1. hexagonal NbAu2 in P6/mmm: hybrid DFT (HSE06) formation energy -0.14 eV per atom
2. orthorhombic Li2Ni4AsP3 in Amm2: PET-OMat-S (machine-learned potential) formation energy -0.55 eV per atom
3. trigonal In2H2IBr3 in P3m1: r2SCAN+D3(BJ) volume 22.1 Å³ per atom
4. rhombohedral V2MoN3 in R32, in the Ta2MoN3 lattice: DFT (r2SCAN) lowest optical phonon at the zone centre (negative if imaginary) 173.7 cm⁻¹
5. rhombohedral In3GaPSb3 in R3m, at a pressure of 1.5 GPa: DFT (r2SCAN) change in volume -2.781 %
6. trigonal TiTa2CN2 in P-3m1: DFT (r2SCAN) formation energy -1.25 eV per atom
7. rhombohedral Mo2Ru4AgAl in R-3m: DFT (r2SCAN) density of states within about 0.2 eV of the Fermi level 0.301 states/eV per atom
8. trigonal Ba2SrAs2 in P-3m1, under biaxial strain of +1.5% in the (0001) plane, other dimensions fixed: DFT (r2SCAN) energy relative to the unstrained cell 4.157 meV/atom, mean in-plane stress, positive in tension 1.178 GPa
9. Ta2Nb2V2AsP5 in Cm: SevenNet-0 (machine-learned potential) transverse speed of sound in a polycrystal 2.788 km/s, elastic Debye temperature 373.7 K
10. rhombohedral Ca2Pd3Zn in R-3m: DFT (r2SCAN) formation energy -0.74 eV per atom
11. trigonal Sr2SiN2F2 in P-3m1: DFT (PBEsol) (remark: doubtful) hole mass (harmonic mean over directions) 3.889 m_e
12. trigonal Mg2GeO4 (magnesium orthogermanate) in P-3m1: DFT (LDA) formation energy -2.71 eV per atom
13. orthorhombic Al2In2AsBi3 in Pmm2: DFT (r2SCAN) density 6.283 g/cm³, mean distance to the nearest neighbour 2.674 Å, lattice constant a 4.524 Å, lattice constant b 9.005 Å, lattice constant c 6.393 Å, mean distance from Al to its 4 nearest neighbours 2.703 Å
14. zincblende zinc sulfide in F-43m, -1% [001] uniaxial strain: DFT (PBEsol) (remark: without LO-TO splitting) highest zone-center phonon 282 cm⁻¹; vs measured: unstrained ZnS (F-43m): highest zone-centre phonon = 277 cm⁻¹ (Raman scattering at room temperature)
15. orthorhombic CrRh in Pmma: DFT (LDA) density of states within about 0.2 eV of the Fermi level 0.968 states/eV per atom, mean Fermi velocity 3.619 10⁵ m/s
16. tetragonal MnFe2CuN in P4/mmm: MACE-MPA-0 (machine-learned potential) volume 10.9 Å³ per atom